First-principles data

GaIn$_2$NAs$_2$ (I$\bar{4}$m2); PET-MAD-S 1.6+D3(BJ) (machine-learned potential); formation energy -0.19 eV/atom
A15 Ta$_3$Sn; vdW-DF-C09; formation energy -0.03 eV/atom
Ge$_2$Ga$_2$Te$_5$ (P$\bar{3}$m1); LDA; formation energy -0.13 eV/atom
Cd$_2$FeNiO$_5$ (Ima2); PBE+U; formation energy -1.27 eV/atom
Hf$_2$ZrTiO$_8$ (Pmm2); AM05 (remark: doubtful: it includes the strain energy of another functional's geometry); formation energy -3.46 eV/atom
PbFCl-type LaSF; PET-MAD-S 1.6 (machine-learned potential); formation energy -3.50 eV/atom
Sn$_2$Pb$_2$Se$_3$Te (P4/mmm); WC (remark: doubtful: it includes the strain energy of another functional's geometry); formation energy -0.41 eV/atom
Ba$_2$Zn$_3$As$_2$O$_2$ (I4/mmm); r2SCAN (remark: doubtful: it includes the strain energy of another functional's geometry); formation energy -1.46 eV/atom
GeHg$_2$SnO$_5$ (P3m1); SevenNet-l3i5 (machine-learned potential) (remark: doubtful: it includes the strain energy of another functional's geometry); formation energy -0.88 eV/atom
GeTe$_3$S (Cm); r2SCAN (remark: doubtful: it includes the strain energy of another functional's geometry); formation energy 0.06 eV/atom
CSi$_3$ (P$\bar{4}$m2); PET-OMat-S (machine-learned potential); formation energy 0.23 eV/atom
cubic perovskite MgTiO$_3$; PBEsol; formation energy -2.61 eV/atom [experimental value: MgTiO3 (R-3): formation enthalpy = -1570 kJ/mol (298 K, Kubaschewski's thermochemical tables)]